Computed values

At the vdW-DF-cx level, cubic EuB6 (Pm-3m, no. 221) shows a bulk modulus of 156 GPa. In experiments on EuB6 (Pm-3m), the bulk modulus is 167 GPa (single crystal, 200 K, ultrasonic).

At the RPA level, alpha-Na2MoO4 (structure relaxed at the r²SCAN level) shows a cohesive energy of 4.75 eV per atom.

According to DFT-HSE06, monoclinic Eu2W3O12 (C2/c, no. 15) (structure relaxed at the r²SCAN level) (remark: on the structure from r²SCAN) has an electronic permittivity of 3.76.

At the DFT-PBEsol level, LaVI5O16 (P21/c) shows an energy of formation of -1.02 eV/atom.

At the rVV10 level, hercynite (FeAl2O4) shows a volume of 10.0 Å³/atom. When it is measured, the volume is 9.69 Å³/atom (diffraction).

At the BEEF-vdW level, TlCr5Se8 (C2/m) shows a spin moment of Cr of 2.95 μB.

According to PBE0, Pb4FeSb6S14 (P21/c) has a calculated band gap of 2.54 eV.

According to DFT-PBEsol, tetragonal ThOTe (P4/nmm, no. 129) has a lattice constant a of 4.100 Å and a lattice constant c of 7.503 Å. As measured, it has a = 4.128, c = 7.558 Å (diffraction).

According to r²SCAN+D3, antifluorite Mg2Sn has a lattice constant a of 6.716 Å. Measurements on it find a = 6.779 Å (cubic).

According to r²SCAN+rVV10, A15 Nb3Pb (Pm-3n, no. 223) has a volume of 19.0 Å³/atom. In the lab, it shows a volume of 18.96 Å³/atom (diffraction).

According to revTPSS, B2 HfRh has an energy of formation of -0.82 eV/atom. In the lab, it shows a formation enthalpy of -191.6 kJ/mol (experimental value quoted from Topor and Kleppa).

According to BEEF-vdW, BeSO4 (I-4) has a volume of 12.1 Å³/atom. Experimentally, it has a volume of 11.59 Å³/atom (diffraction).

At the vdW-DF-cx level, KV2O4(IO3)3 (Ima2) shows a volume of 14.5 Å³/atom. When it is measured, the volume is 15.30 Å³/atom (293 K, diffraction).

At the DFT-PBEsol level, tetragonal Zr2Co (I4/mcm, no. 140) shows a net moment of 0.00 μB/atom.

According to DFT (LDA), orthorhombic KV4O10 (Cmcm, no. 63) (remark: the same as without the splitting, since it is a metal in LDA) has a highest phonon at Γ with LO-TO splitting of 1071 cm⁻¹.

According to revPBE+D3, LaFe4Sb12 (Im-3) has an energy of formation of -0.32 eV/atom.

According to revPBE, NbF5 (C2/m) (remark: it relaxed far from the starting structure) has a volume of 28.9 Å³/atom. Experiment gives it a volume of 14.72 Å³/atom (diffraction).

At the optB86b-vdW level, Pd2Ga (Pnma) shows an energy of formation of -0.63 eV/atom. In the lab, it shows a formation enthalpy of -193.2 kJ/mol (powder, direct synthesis calorimetry).

At the evGW0 level, zinc-blende GaP (F-43m, no. 216) (structure relaxed at the r²SCAN level) shows a calculated band gap of 2.48 eV. Measurements on it find a band gap of 2.26 eV (cubic, 300 K).

According to MS2, monoclinic Na2In2GeS6 (Cc, no. 9) has a lattice constant a of 12.129 Å, a lattice constant b of 7.919 Å, a lattice constant c of 12.379 Å and a cell angle β of 108.54 degrees. Experimentally, it has a = 12.165, b = 7.821, c = 12.236 Å (single crystal, 293 K, single-crystal X-ray diffraction, on the paper's own axes).

At the PBE0 level, α-Na3AlF6 (remark: of the electrons alone, at long wavelengths) shows a refractive index of 1.34 and a birefringence of 0.00155. Experimentally, it has a refractive index of 1.35 (at 5000 nm) and a size of the birefringence of 0.001 (cryolite, single crystal, at 589 nm).

At the r²SCANh level, orthorhombic Pb2(VO)3(SeO3)5 (Pnma, no. 62) (geometry: r2SCAN+U) shows a calculated band gap of 3.17 eV. When Pb2(VO)3(SeO3)5 (orthorhombic) is measured, the band gap is 3.14 eV.

At the HSE06+D3 level, rutile ZnF2 (P42/mnm) shows a lattice constant a of 4.702 Å and a lattice constant c of 3.135 Å. Experimentally, it has a = 4.72, c = 3.14 Å (rutile).

According to DFT-HSE06, FeBr2 (P-3m1) (remark: in its own antiferromagnetic order) has a net moment of 0.00 μB/atom. As measured, it has a saturation moment per atom of 1.416 μB (in a saturating field, 4.2 K, magnetization above the metamagnetic transition at 3.15 T).

According to revPBE, BiVO2(SeO3)2 (P21/c) (remark: it relaxed far from the starting structure) has a lattice constant a of 8.330 Å, a lattice constant b of 7.291 Å, a lattice constant c of 31.567 Å and a cell angle β of 85.98 degrees.

According to PBE0, cubic Laves phase ScAl2 has a volume of 18.0 Å³/atom.

At the RPBE level, CaTi2O4-type MgCr2O4 shows an isotropic shear modulus of 84.5 GPa, an isotropic Young's modulus of 217 GPa, an isotropic Poisson's ratio of 0.284, an elastic constant C11 of 315 GPa, an elastic constant C12 of 103 GPa and an elastic constant C13 of 65.0 GPa.

According to DFT-HSE06, Rb2CuVS4 (Fddd) has an energy of formation of -1.15 eV/atom.

According to DFT-r2SCAN, hexagonal perovskite Ba5Ta4O15 has an electronic permittivity of 4.37.

According to r²SCAN+U, Fe2GeO4 (Fd-3m) has an energy of formation of -1.72 eV/atom.

At the optB88-vdW level, rhombohedral NiS shows a lattice constant a of 9.590 Å and a lattice constant c of 3.162 Å. In experiments on it, a = 9.619, c = 3.15 Å (millerite).

According to revTPSS, pyrite-type RuO2 has a volume of 9.5 Å³/atom. As measured, RuO2 (P42/mnm) has a volume of 10.46 Å³/atom (diffraction).